{"formula": "Sc2InAlO6", "sg": "No. 187", "xc": "SevenNet-l3i5+D3(BJ) (machine-learned potential)", "lowest q = 0 optical phonon frequency ν_opt (minus sign if imaginary) [cm⁻¹]": -77.42}
{"formula": "α-cristobalite silicon dioxide", "sg": "No. 92", "xc": "PBEsol", "lowest q = 0 optical phonon frequency ν_opt (minus sign if imaginary) [cm⁻¹]": 43.92, "one-third of the trace of the high-frequency dielectric tensor": 2.252, "long-wavelength refractive index n_∞ averaged over polarisation directions": 1.501, "birefringence n_∥ − n_⊥ relative to the optic axis": -0.007, "measured": "electronic permittivity 2.2 (along c), refractive index 1.484 (low-cristobalite, at 589 nm, 298 K, synthetic, mean index, white light, immersion), size of the birefringence 0.003 (α-cristobalite, single crystal, average value for the natural mineral)"}
{"formula": "TiNbAl6", "sg": "No. 65", "case": "under uniaxial strain of -1% in the [100] direction", "xc": "PET-OMat-S (machine-learned potential)", "lowest q = 0 optical phonon frequency ν_opt (minus sign if imaginary) [cm⁻¹]": 149.7}
{"formula": "niobium(IV) selenide", "case": "2D sheet, -1.2% in-plane biaxial strain", "xc": "GFN1-xTB (tight binding)", "lowest q = 0 optical phonon frequency ν_opt (minus sign if imaginary) [cm⁻¹]": 112.0}